First-principles data

| Compound | Space group | System | Method | Atomic volume [A^3/atom] | observed |
|---|---|---|---|---|---|
| tetragonal ScInN$_{2}$ | P$\bar{4}$m2, No. 115 | -1.2% uniaxial strain along [001] | PET-MAD-S 1.6 (machine-learned potential) | 15.1 | - |
| rock-salt GaTe | Fm-3m | - | PBEsol+SOC | 24.5 | GaTe (C2/m): volume = 29.94 Å³/atom (diffraction) |
| orthorhombic ZrHf$_{2}$C$_{3}$ | Immm, No. 71 | - | PET-OMAD-S (machine-learned potential) | 12.4 | - |
| AlB2-type MgB$_{2}$ | P6/mmm, No. 191 | - | PBE | 9.6 | volume = 9.68 Å³/atom (diffraction) |
| T2-MgAl$_{2}$C$_{2}$ | P$\bar{3}$m1, No. 164 | -3% uniaxial strain along [11-20] | PBEsol | 11.2 | unstrained MgAl2C2 (P-3m1): volume = 11.49 Å³/atom (298 K, diffraction) |
| cubic Na$_{2}$Te | Fm$\bar{3}$m, No. 225 | -1.6% biaxial strain in the (001) plane | PET-OMat-S (machine-learned potential) | 32.3 | unstrained Na2Te (Fm-3m): volume = 32.42 Å³/atom (diffraction) |
| hexagonal La2O2S | P-3m1 | +0.8% biaxial strain in the (0001) plane | r2SCAN | 20.0 | unstrained La2O2S (P-3m1): volume = 19.70 Å³/atom (diffraction) |
| cubic LiGaGe | F$\bar{4}$3m, No. 216 | - | PBEsol | 17.4 | LiGaGe (P63mc): volume = 17.07 Å³/atom (diffraction) |
| trigonal TaHfC$_{2}$ | P$\bar{3}$m1, No. 164 | - | PBEsol | 12.2 | - |
| rocksalt HfN | - | at 12 GPa | PET-OMAD-S (machine-learned potential) | 10.9 | HfN (Fm-3m) at ambient pressure: volume = 11.53 Å³/atom (diffraction) |
| rocksalt SrS | - | - | LDA | 25.9 | volume = 27.27 Å³/atom (diffraction) |
| β-cristobalite SiO2 | I-42d | -1% biaxial strain in the (001) plane | rSCAN | 14.6 | unstrained SiO2 (P3221): volume = 12.56 Å³/atom (diffraction) |
| delta-AuSn | P6$_{3}$/mmc, No. 194 | at 2 GPa | MACE-MPA-0 (machine-learned potential) | 23.3 | AuSn (P63/mmc) at ambient pressure: volume = 22.35 Å³/atom (diffraction) |
| tetragonal Ta$_{2}$RuAg | I4/mmm, No. 139 | - | r2SCAN | 16.3 | - |
| orthorhombic NaLi$_{2}$F$_{3}$ | Immm, No. 71 | - | PBEsol | 9.6 | - |
| face-centered cubic Au | - | - | PBE | 17.9 | volume = 16.88 Å³/atom (293 K, diffraction) |
| trigonal CaBe$_{2}$P$_{2}$ | P$\bar{3}$m1, No. 164 | - | PET-MAD-S 1.6 (machine-learned potential) | 16.1 | - |
| hcp Ag | P63/mmc | - | PET-OMAD-S (machine-learned potential) | 16.6 | volume = 17.81 Å³/atom (diffraction) |
| AlNbRu2 | P4/mmm | - | PBEsol | 14.4 | AlNbRu2 (Fm-3m): volume = 14.43 Å³/atom (diffraction) |
| antifluorite Mg$_{2}$Si | - | - | LAK | 21.0 | volume = 21.34 Å³/atom (diffraction) |
| silver subfluoride (Ag2F) | P-3m1 | +1% uniaxial strain along [1-100] | MACE-MPA-0 (machine-learned potential) | 15.4 | unstrained Ag2F (P-3m1): volume = 14.56 Å³/atom (diffraction) |
| rutile SnO2 | P42/mnm | -2% biaxial strain in the (001) plane | PBE | 12.3 | unstrained SnO2 (P42/mnm): volume = 11.91 Å³/atom (diffraction) |
| tetragonal TaGa$_{3}$ | I4/mmm, No. 139 | - | r2SCAN | 15.6 | volume = 16.05 Å³/atom (diffraction) |
| 3R-CaSi$_{2}$ | R$\bar{3}$m, No. 166 | at 4 GPa | PBE | 21.3 | CaSi2 (P-3m1) at ambient pressure: volume = 22.25 Å³/atom (diffraction) |